Simulation summary

Crystal; Symmetry; System; Functional; Result; lab value
CuZn2InSe4; I-42m, tetragonal; under 0.5 GPa pressure; HSE06 hybrid DFT; calculated band gap 1.32 eV; -
hcp Cu; -; -1.2% biaxial strain parallel to (11-20); GFN1-xTB (tight binding); volume 13.9 Å³ per atom; unstrained Cu (Fm-3m): volume 11.81 Å³/atom (diffraction)